Calculated properties

TiSn2S4Se2 (C2/m, monoclinic)
functional: r2SCAN+rVV10
remark: doubtful: the gap is so narrow that the bands may be inverted
harmonic average of the effective mass of holes over crystal directions: 0.585 m_e

TaS2 (Fmm2, orthorhombic), fixed CrS2 cell
functional: rev-vdW-DF2
average nearest-neighbor distance: 2.417 angstrom
average distance from the Ta site to its 6 nearest neighbors: 2.419 angstrom

Be2Zn3S3Te2 (R3m, rhombohedral), +3.6% shear, axes [0001] and [1-100]
functional: DFT (PBEsol)
m_e*: 0.20 m_e

Cu3Au-type TaIr3
functional: MACE-MPA-0 (machine-learned potential)
modulus of rigidity (Hill average): 222.1 GPa
VRH Young's modulus: 560.5 GPa
second-order elastic constant C11: 637.5 GPa
second-order elastic constant C12: 269.4 GPa
second-order elastic constant C44: 251.8 GPa
isotropic Poisson ratio (VRH): 0.262

CaYAu2Ga4 (Amm2, orthorhombic)
functional: LDA+SOC
mean density of states in a window of roughly ±0.2 eV centred on E_F: 0.255 states/eV per atom

BaNiO3 (P6_3mc, hexagonal), (0001)-plane biaxial strain: +1.5%
functional: DFT (r2SCAN)
theoretical smallest direct gap: 1.749 eV

cubic Laves phase UAl2
functional: hybrid DFT (HSE06)
remark: doubtful
average volume per atom: 19.4 Å3/atom

Nb3MoN2 (P3m1, trigonal)
functional: DFT (r2SCAN)
mean density of states in a window of roughly ±0.2 eV centred on E_F: 0.512 states/eV per atom
modulus of rigidity (Hill average): 103.2 GPa
VRH Young's modulus: 272.2 GPa
second-order elastic constant C11: 396.9 GPa
second-order elastic constant C12: 113.4 GPa
second-order elastic constant C13: 209.7 GPa

Mn2CuC (R-3m, rhombohedral), fixed Mn2ZnC cell
functional: optB86b-vdW
mean density of states in a window of roughly ±0.2 eV centred on E_F: 0.564 states/eV per atom
⟨v_F⟩: 2.764 10⁵ m/s
spin polarization P close to the Fermi level: -13.51 %
maximum spin magnetic moment on a single atom: 2.478 μ_B

Sr4Ga6O12S (I-43m, cubic)
functional: hybrid DFT (HSE06)
theoretical smallest direct gap: 3.838 eV

ZnO (R3m, rhombohedral), (10-10)-plane biaxial strain: -2%
functional: PBEsol+D3
m_e*: 0.15 m_e
expt.: unstrained ZnO (P63mc): electron mass = 0.27 m_e (mean value)

HgGeBi2 (I-42d), -1.6% uniaxial strain along [110]
functional: DFT (r2SCAN)
a-axis lattice constant: 6.585 angstrom
length of lattice vector c: 12.88 angstrom
crystal density: 8.218 g/cc
average nearest-neighbor distance: 2.797 angstrom
shortest center-to-vertex distance in the Ge coordination polyhedron: 2.765 angstrom
distance from Ge to its farthest first-shell neighbor: 2.771 angstrom

Pb2Zn2SeTe3 (P-4m2, tetragonal), 3 GPa
functional: DFT-LDA
average volume per atom: 29.7 Å3/atom

MgCuAlTe3 (Cm, monoclinic)
functional: DFT (PBEsol)
remark: doubtful
total (electronic + ionic) dielectric constant: 10.4

double perovskite Ba2LuRuO6, starting from the Fm-3m structure
functional: hybrid DFT (HSE06)
maximum spin magnetic moment on a single atom: 2.141 μ_B
expt.: ordered moment = 2.43 μB (powder, for Ru, 5 K, elastic neutron scattering)

IrRhPt4Al8 (P2/m, monoclinic)
functional: PET-OMat-S (machine-learned potential)
heat of formation: -1.00 eV atom⁻¹

MgZnC2N4 (R-3m, rhombohedral)
functional: WC
remark: doubtful
harmonic average of the effective mass of holes over crystal directions: 1.374 m_e

WOs3 (Pmmn)
functional: MACE-MPA-0 (machine-learned potential)
K_0: 386 GPa

PbSrTi2O6 (P4/mmm, tetragonal)
functional: DFT (r2SCAN)
remark: doubtful
m_e*: 0.67 m_e

GeSi6C (Amm2, orthorhombic), +0.75% uniaxial strain parallel to [001]
functional: DFT (r2SCAN)
average volume per atom: 17.7 Å3/atom

Zn7S3Se4 (Imm2, orthorhombic)
functional: DFT (PBEsol)
theoretical smallest direct gap: 1.346 eV

Ti3VRu4 (P4/mmm)
functional: MACE-MPA-0 (machine-learned potential)
heat of formation: -0.63 eV atom⁻¹

TiAlMo12 (P2/m, monoclinic), 6 GPa
functional: DFT (r2SCAN)
average volume per atom: 15.2 Å3/atom

Rb2K2SnBi2 (R-3m, rhombohedral)
functional: SCAN
remark: doubtful: it includes the strain energy of another functional's geometry
heat of formation: -0.26 eV atom⁻¹

VPd4Au3 (Fmmm)
functional: DFT (r2SCAN)
distance from V to its farthest first-shell neighbor: 2.846 angstrom

La3Ni2Sn7 (Cmmm, orthorhombic), -1.6% uniaxial strain parallel to [010]
functional: DFT (PBEsol)
mean density of states in a window of roughly ±0.4 eV centred on E_F: 0.421 states/eV per atom
uniaxial normal stress (compression negative): -2.004 GPa

α-TeO2, (001)-plane biaxial strain: +1%
functional: hybrid DFT (HSE06)
average volume per atom: 15.4 Å3/atom
expt.: unstrained TeO2 (P41212): volume = 14.70 Å³/atom (diffraction)

GeSn8C (R3m, rhombohedral), 1 GPa
functional: DFT (r2SCAN)
average volume per atom: 29.6 Å3/atom

Ta2Re (I4/mmm)
functional: hybrid DFT (HSE06)
remark: without LO-TO splitting
highest phonon wavenumber at q = 0 (without LO–TO splitting): 221 1/cm

AlBN2 (R3m, rhombohedral)
functional: PET-OMAD-S (machine-learned potential)
average volume per atom: 8.2 Å3/atom

C4H10Br2CuN10 (P-1, triclinic)
functional: HSE06+D3(BJ)
average volume per atom: 10.8 Å3/atom
expt.: volume = 11.06 Å³/atom (295 K, diffraction)

ilmenite-type LiNbO3, +0.75% uniaxial strain parallel to [1-100]
functional: DFT (PBEsol)
average volume per atom: 11.1 Å3/atom
expt.: unstrained LiNbO3 (R-3): volume = 11.26 Å³/atom (diffraction)